SnWO5 in Pmm2
functional: GGA-PBE
mass density: 6.777 g/cc
average nearest-neighbor distance ⟨d<sub>NN</sub>⟩: 1.877 Å
a: 3.838 Å
b: 7.831 Å
c-axis lattice parameter: 6.237 Å
average nearest-neighbor distance at the 5-coordinate Sn site: 2.058 Å

orthorhombic Hf-Ag compound Hf<sub>2</sub>Ag in Cmmm
functional: GGA-PBEsol
mass density: 13.20 g/cc
average nearest-neighbor distance ⟨d<sub>NN</sub>⟩: 2.963 Å
a: 4.236 Å
b: 12.87 Å
c-axis lattice parameter: 4.290 Å

hexagonal Li<sub>9</sub>Si<sub>4</sub> (lithium silicide) in P6<sub>3</sub>/mmc
functional: GGA-PBE
mass density: 1.480 g/cc
average nearest-neighbor distance ⟨d<sub>NN</sub>⟩: 2.531 Å
a: 4.409 Å
c-axis lattice parameter: 23.30 Å
average distance from the Si site to its first coordination shell: 2.800 Å

scheelite-type YVO4 in I41/a
functional: GGA-PBEsol
mass density: 4.850 g/cc
average nearest-neighbor distance ⟨d<sub>NN</sub>⟩: 1.828 Å
a: 5.009 Å
c-axis lattice parameter: 11.13 Å
average nearest-neighbor distance at the 8-coordinate Y site: 2.350 Å
measured: a = 5.032, c = 11.233 Å (powder, synchrotron X-ray diffraction); YVO4 (I41/amd): density 4.22 g/cm³ (298 K)

orthorhombic In<sub>2</sub>W<sub>2</sub>PGe in Amm2
functional: PBE+D3(BJ)
mass density: 10.22 g/cc
average nearest-neighbor distance ⟨d<sub>NN</sub>⟩: 2.594 Å
a: 3.076 Å
b: 3.298 Å
c-axis lattice parameter: 22.45 Å
average nearest-neighbor distance at the 5-coordinate Ge site: 2.655 Å

monoclinic Al<sub>5</sub>BP<sub>6</sub> in Cm
functional: GGA-PBEsol
mass density: 2.449 g/cc
average nearest-neighbor distance ⟨d<sub>NN</sub>⟩: 2.199 Å
a: 6.496 Å
b: 11.29 Å
c-axis lattice parameter: 6.499 Å
β (conventional cell): 109.3 degrees

cubic ordered MgTe<sub>0.75</sub>Se<sub>0.25</sub> in P-43m
functional: r²SCAN
mass density: 3.663 g/cc
average nearest-neighbor distance ⟨d<sub>NN</sub>⟩: 2.679 Å
a: 6.328 Å
average nearest-neighbor distance at the 4-coordinate Mg site: 2.742 Å

CdZnO2 in Cm, started as Cm (form 2)
functional: r²SCAN
mass density: 6.221 g/cc
average nearest-neighbor distance ⟨d<sub>NN</sub>⟩: 2.029 Å
a: 12.40 Å
b: 3.406 Å
c-axis lattice parameter: 6.001 Å
β (conventional cell): 117.9 degrees

orthorhombic TiV<sub>3</sub>O<sub>8</sub> (titanium vanadium oxide) in Imm2
functional: GGA-PBE
mass density: 4.465 g/cc
a: 6.501 Å
b: 6.502 Å
c-axis lattice parameter: 11.57 Å

Al2Ni in Fm-3m
functional: GGA-PBEsol
mass density: 4.175 g/cc
average nearest-neighbor distance ⟨d<sub>NN</sub>⟩: 2.441 Å
a: 5.638 Å
average nearest-neighbor distance at the 8-coordinate Ni site: 2.441 Å

orthorhombic LaSbN<sub>2</sub>I<sub>2</sub> in Pmm2
functional: PBE+D3(BJ)
mass density: 5.636 g/cc
average nearest-neighbor distance ⟨d<sub>NN</sub>⟩: 2.518 Å
a: 3.846 Å
b: 4.182 Å
c-axis lattice parameter: 9.936 Å
average nearest-neighbor distance at the 2-coordinate I site: 3.127 Å

trigonal In<sub>3</sub>AsSb<sub>2</sub> in P3m1
functional: GGA-PBEsol
remark: doubtful
mass density: 5.652 g/cc